Computed values

| formula | symmetry | case | expt. | method | remark | highest zone-center phonon frequency [cm⁻¹] |
|---|---|---|---|---|---|---|
| TiTaSi$_2$ | #47 | at the lattice parameters of TiVSi$_2$ | - | LDA | without LO-TO splitting | 444 |
| wurtzite ZnS | P63mc | +2% biaxial strain in the (0001) plane, other dimensions held | unstrained ZnS (F-43m): highest zone-centre phonon 277.5 cm⁻¹ (16 K, Raman scattering) | PBE | without LO-TO splitting | 309 |
| Mg3Zn2Se5 | I4/mmm | - | - | MACE-MPA-0+D3(BJ) (machine-learned potential) | without LO-TO splitting | 268 |
| ZnSiN$_2$ | #187 | - | - | PBE | without LO-TO splitting | 569 |